Computed values

Q: What does r²SCAN+D3(BJ) give for cinnabar (HgS) [P3_221, no. 154]?
A: The atomic volume is 24.1 A^3/atom.
Measurements on it find a volume of 23.55 Å³/atom (diffraction).

Task: estimate the HSE06 result for Ga4NP2As [Pmm2, no. 25].
Answer: mass per unit volume 4.864 g/cm³, average distance from each atom to its closest neighbor 2.253 Å, unit-cell edge length a 3.746 Å, b lattice parameter 3.745 Å, unit-cell parameter c 10.46 Å and Ga-site bond distance averaged over the first neighbor shell 2.266 Å

Task: estimate the r²SCAN result for a 2D sheet of ZrTe2.
Answer: average distance from each atom to its closest neighbor 2.915 Å, thickness between the outermost atoms 3.526 Å, unit-cell edge length a 4.021 Å and mean Te-site bond distance (CN = 3) 2.915 Å

Q: What does MS-PBEl give for Y6In3O2 [I4/mmm, no. 139] (+2.4% biaxial strain in the (001) plane)?
A: The electronic density of states near the Fermi level (within about 0.4 eV) is 0.472 states/eV per atom.

Task: estimate the PBEsol+SOC result for Pr2Zr2O5S2 [I4/mmm, no. 139].
Answer: total magnetic moment per atom 0.36 μB/atom

Q: What does MACE-MPA-0 (machine-learned potential) give for La2RhIn4Pb2 [I4/mmm, no. 139]?
A: The G_VRH is 28.91 GPa, the Hill-averaged Young's modulus is 74.86 GPa, the elastic modulus C11 is 102.7 GPa, the elastic modulus C12 is 40.53 GPa, the elastic modulus C13 is 38.28 GPa and the elastic modulus C33 is 108.2 GPa.

Q: What does PBEsol give for Mn4HgO5 [I4/m] (on the lattice of Cd4HgO5)?
A: The average distance from each atom to its closest neighbor is 2.032 Å and the mean Mn-site bond distance (CN = 6) is 2.336 Å.

Q: What does r²SCAN give for PbFe4As10O22 [P-1, no. 2] (-0.5% biaxial strain in the (001) plane) (remark: not the ground state)?
A: The highest spin moment of any atom is 4.083 μB.

Q: What does HSE06 give for BiInSb2Te6 [C2, no. 5] (C2 order with 54% unlike pairs)?
A: The electronic density of states near the Fermi level (within about 0.4 eV) is 0.352 states/eV per atom.

Task: estimate the SevenNet-l3i5 (machine-learned potential) result for CaPb2Te3 [I4/mmm] (remark: without LO-TO splitting).
Answer: maximum zone-center phonon frequency (no LO-TO splitting) 136 cm^-1

Task: estimate the HSE06 result for InHF2 [P63/mmc].
Answer: computed bandgap energy 3.36 eV

Q: What does HSE06 give for In4SiS4 [Cc, no. 9] (+2% uniaxial strain along [010], other dimensions held)?
A: The computed minimum direct band gap is 1.079 eV.

Q: What does HSEsol give for Y3Ru2Zn4 [C2/m] (+3% biaxial strain in the (001) plane, other dimensions held)?
A: The electronic density of states near the Fermi level (within about 0.2 eV) is 0.460 states/eV per atom, the energy difference ΔE with respect to the unstrained lattice is 20.49 meV atom⁻¹ and the average in-plane normal stress (+ tensile, − compressive) is 5.364 GPa.

Task: estimate the r²SCAN+rVV10 result for HgPbTe2 [P-4m2, no. 115] (remark: doubtful: the gap is so narrow that the bands may be crossed or inverted).
Answer: computed minimum direct band gap 1.058 eV

Task: estimate the PBEsol result for CdZn3S3Se [Cm, no. 8].
Answer: enthalpy of formation -0.70 eV/atom

Q: What does HSE06 give for Pb2FeNbO6 [Fm-3m, no. 225] (+0.8% uniaxial strain along [110]) (remark: not the ground state)?
A: The total magnetic moment per atom is 0.50 μB/atom.

Q: What does MACE-MPA-0 (machine-learned potential) give for Ni3Cu2Co2 [C2/m, no. 12]?
A: The G_VRH is 86.26 GPa, the Hill-averaged Young's modulus is 223.9 GPa, the Hill-averaged Poisson ratio is 0.298, the longitudinal wave velocity of the polycrystalline aggregate is 5.797 km/s, the transverse elastic wave velocity in the polycrystal is 3.109 km/s and the Debye temperature from elastic wave velocities is 462.1 K.

Task: estimate the TM result for SiS [Cmc21] (remark: doubtful: the gap is so narrow that the bands may be crossed or inverted).
Answer: computed minimum direct band gap 0.277 eV

Q: What does r²SCAN+D3(BJ) give for VTe3 [Cmcm, no. 63] (at 2 GPa)?
A: The atomic volume is 23.6 A^3/atom.

Task: estimate the MACE-MPA-0 (machine-learned potential) result for TaNb2Ru8Co [Cm, no. 8] (-1.5% biaxial strain in the (001) plane).
Answer: atomic volume 14.5 A^3/atom

Q: What does MACE-MPA-0 (machine-learned potential) give for Mn3Fe4 [I4/mmm, no. 139]?
A: The G_VRH is 78.59 GPa, the Hill-averaged Young's modulus is 189.7 GPa, the elastic modulus C11 is 157.9 GPa, the elastic modulus C12 is 81.85 GPa, the elastic modulus C13 is 85.62 GPa and the elastic modulus C33 is 149.5 GPa.

Q: What does SevenNet-l3i5 (machine-learned potential) give for TmCd3 [Pm-3m]?
A: The softest optical mode frequency at q = 0 (negative if unstable) is 63.20 cm^-1.

Task: estimate the MACE-MPA-0 (machine-learned potential) result for Sr2PbO4 [P21/c].
Answer: G_VRH 16.14 GPa, Hill-averaged Young's modulus 44.56 GPa, Hill-averaged Poisson ratio 0.380, longitudinal wave velocity of the polycrystalline aggregate 3.764 km/s, transverse elastic wave velocity in the polycrystal 1.656 km/s and Debye temperature from elastic wave velocities 212.4 K

Task: estimate the r²SCAN result for Ti4SnSiC2 [P-6m2, no. 187] (+1% uniaxial strain along [11-20]).
Answer: electronic density of states near the Fermi level (within about 0.2 eV) 0.395 states/eV per atom, energy difference ΔE with respect to the unstrained lattice 1.057 meV atom⁻¹ and applied uniaxial stress (σ > 0 for tension) 2.519 GPa

Q: What does HSE06 give for RbAu2PSe4 [I222, no. 23]?
A: The atomic volume is 30.9 A^3/atom.

Task: estimate the RPA@r²SCAN result for W3Ru2 [R-3m].
Answer: enthalpy of formation 0.29 eV/atom

Q: What does r²SCAN give for Li2RuO3 [C2/m, no. 12]?
A: The enthalpy of formation is -1.74 eV/atom.

Task: estimate the PBEsol result for Pt4NiHg [P4/mmm, no. 123] (on the lattice of Pt4NiZn).
Answer: total magnetic moment per atom 0.19 μB/atom

Task: estimate the HSEsol+SOC result for MoWCoNi2Si4 [P1, no. 1].
Answer: electronic density of states near the Fermi level (within about 0.4 eV) 0.335 states/eV per atom

Task: estimate the LAK result for open-framework Si (Si24) (+3.38% shear strain between [010] and [100]).
Answer: computed minimum direct band gap 1.077 eV
In the lab, unstrained Si (Cmcm) shows a smallest direct gap of 1.51 eV (single crystal, optical absorption).

Q: What does LDA give for Cu2YMnSe4 [I-42m, no. 121]?
A: The electronic density of states near the Fermi level (within about 0.2 eV) is 0.525 states/eV per atom, the spin polarisation in the vicinity of the Fermi level is 99.21 % and the highest spin moment of any atom is 3.755 μB.

Q: What does PBEsol give for GaCuSO [R3m, no. 160]?
A: The atomic volume is 14.8 A^3/atom.